crystal; symmetry; case; method; remark; result; measured
Cu₂ZnSnS₄ (copper zinc tin sulphide); I4̄; -; mTASK; -; calculated energy band gap 1.10 eV; -
Ni2Te; Cmcm; -; r2SCAN+rVV10; -; N(E) within ~0.2 eV of E_F 1.060 states/eV per atom; -
ordered Ba₀.₅Ca₀.₅RhO₄; C2; -; SOGGA; -; net magnetic moment μ 0.17 μ_B/atom; -
MnFe₂Co; I4/mmm; -; SevenNet-l3i5 (machine-learned potential); -; lowest Γ-point phonon frequency excluding acoustic modes (imaginary reported as negative) 158.9 cm-1; -
Ti4Mn3Fe; P4/mmm; +3% biaxial strain in the (100) plane; r²SCAN; -; "N(E) within ~0.2 eV of E_F 1.010 states/eV per atom; average in-plane stress (σ_xx + σ_yy)/2 (tensile > 0) 10.59 GPa"; -
La₂AsBi; P4/mmm; -; HSE03; -; calculated energy band gap 0.00 eV; -
Co₄PdCu; P6̄; +1.6% uniaxial strain along [11-20]; HSE; doubtful: the cells may be in different spin or electronic states, so their differences needn't come from the stated change; "N(E) within ~0.2 eV of E_F 0.389 states/eV per atom; spin polarisation of the electronic states near the Fermi level -31.64 %; highest spin moment of any atom 2.207 μ_B"; -
TlCdCrCl6; P312; -; HSE; -; highest spin moment of any atom 2.943 μ_B; -
rock-salt NbC; Fm-3m; +1.6% biaxial strain in the (110) plane; LDA; -; calculated energy band gap 0.00 eV; unstrained NbC (NaCl type, Fm-3m): band gap 0 eV (a metal, no gap)
Sc₂InS; R3m; -; mBEEF; -; "N(E) within ~0.2 eV of E_F 0.540 states/eV per atom; average electron speed at the Fermi level 3.697 10⁵ m/s"; -
AlIrLi₂; I4/mmm; -; AM05; -; atomic volume 13.6 Å³ per atom; -
Ca₂MgNi₄Al₃; P4̄m2; -; HSE; -; calculated energy band gap 0.00 eV; -
GaS; R-3m; -; rev-vdW-DF2; -; atomic volume 21.8 Å³ per atom; GaS (P63/mmc): volume 21.57 Å³/atom (diffraction)
Cd₃Be₃SSe₅; Cm; -; GGA-PBEsol; -; directionally averaged hole effective mass (harmonic mean) 0.399 m_0; -
YScRh₂Te₂; P4̄m2; -; SCAN+rVV10; -; atomic volume 21.3 Å³ per atom; -
Ga8Te3Se5; P3m1; -; PET-MAD-S 1.6+D3(BJ) (machine-learned potential); -; atomic volume 26.5 Å³ per atom; -
V₈CrMn; C2/m; -; GGA-PBEsol; -; θ_D from elastic constants 372.0 K; -
KNbS₂; P6̄m2; -; PET-OMat-S (machine-learned potential); without LO-TO splitting; highest-frequency Γ mode without LO–TO splitting 382 cm-1; -
UGe₃; Pm3̄m; -; LDA; -; N(E) within ~0.4 eV of E_F 1.114 states/eV per atom; -
B2 VRu; Pm-3m; -; r²SCAN; -; "a 2.986 Å; crystal density 9.481 g/cc; average nearest-neighbor distance 2.586 Å"; a = 2.99 Å (diffraction)
wolframite nickel tungsten oxide; -; -; GGA-PBEsol; -; "optical absorption threshold at 10 per micron 2.281 eV; reflectance (589 nm) 29.15 %; real refractive index (589 nm) 3.306; extinction coefficient at 589 nm 0.350; real refractive index (193 nm) 1.772; extinction coefficient at 193 nm 1.155"; -
Sc₄TiCd₅; P4/mmm; +1% biaxial strain in the (110) plane, other dimensions held; HSE; -; calculated energy band gap 0.00 eV; -
NiPtO₄; P3̄m1; -2% uniaxial strain along [0001]; r2SCAN+rVV10; -; "a 2.968 Å; unit cell dimension c 24.64 Å; crystal density 8.421 g/cc; average nearest-neighbor distance 1.958 Å; min. Pt–1NN distance 1.999 Å; largest Pt–ligand distance in the first coordination shell 2.000 Å"; -
ordered In₀.₂Ga₀.₈As₀.₂P₀.₂Sb₀.₆; P1; -; MACE-MPA-0 (machine-learned potential); -; "VRH shear modulus G 25.71 GPa; polycrystalline Young's modulus (Hill) 65.98 GPa; Hill-averaged Poisson ratio 0.283; Vickers hardness H_V from an empirical formula 3.882 GPa; isotropic aggregate V_P 4.043 km/s; isotropic aggregate V_S 2.223 km/s"; -
1T-silicon ditelluride; -; +3% uniaxial strain along [11-20], other dimensions held; BEEF-vdW; -; "N(E) within ~0.2 eV of E_F 0.482 states/eV per atom; average electron speed at the Fermi level 4.630 10⁵ m/s; E_strained − E_unstrained 5.279 meV atom⁻¹; uniaxial stress (+ tensile, − compressive) 1.868 GPa"; -
RbAlS₂; Ama2; -; HSE06+BSE; -; "reflectance (589 nm) 10.92 %; real refractive index (589 nm) 1.987"; -
URu₃B₂; P6/mmm; -; GGA-PBEsol; without LO-TO splitting; highest-frequency Γ mode without LO–TO splitting 690 cm-1; -
Rb₃AlF₆; I4/mmm; -; GGA-PBEsol; -; atomic volume 18.1 Å³ per atom; -
CoFe; Cmme; -; revTPSS; -; calculated energy band gap 0.00 eV; CoFe (phase not stated): band gap 0 eV (metallic, no gap)
InGa₂BSb₄; R3m; -; optB88-vdW; -; E_form 0.15 eV atom⁻¹; -
Mo₂NiAs; P2₁/m; -; vdW-DF-cx; -; N(E) within ~0.2 eV of E_F 0.572 states/eV per atom; -
InTe; Fm-3m; +2% uniaxial strain along [110]; r²SCAN; -; calculated energy band gap 0.00 eV; unstrained InTe (I4/mcm): band gap 0.22 eV (polycrystal, optical absorption)